First-principles data

Compound; Symmetry; Theory; Average volume per atom [Å³ per atom]; experimental value
RbK2VO4; I-42m; DFT (r2SCAN); 19.1; -
Th(SO4)(TeO3); P21/c; DFT (r2SCAN); 14.6; volume = 13.85 Å³/atom (100 K, diffraction)
RhCo₂V₂; P4/mbm; DFT (r2SCAN); 12.0; -
CuSrSbSe₃; P2₁/m; r²SCAN+rVV10; 25.3; -
Ga₂In₄Ba; Cmmm; DFT (r2SCAN); 26.5; -
Al₂Ag₉La₃; Immm; DFT (r2SCAN); 21.8; -
CaRhIrSn2; P4/nmm; DFT (r2SCAN); 21.4; -
NbPdAu; I4mm; DFT (r2SCAN); 16.5; -
Prussian blue analogue K₂NiFeC₆N₆; -; DFT (r2SCAN); 16.4; volume = 15.44 Å³/atom (diffraction)
Pd₂Ba₂SbAs; P6̄m2; r²SCAN+rVV10; 27.8; -
KTlReBr6; P-31c; r²SCAN+rVV10; 34.6; -
AcGaF6; R-3m; DFT (r2SCAN); 12.8; -
CaLaMgIn; F-43m; DFT (r2SCAN); 30.1; -
AmNaCs₂F₆; Fm3̄m; DFT (r2SCAN); 19.3; -
Li2Mg2(SO4)3; Pbcn; DFT (r2SCAN); 11.9; volume = 11.87 Å³/atom (diffraction)
FeScP; Pnma; DFT (r2SCAN); 14.4; -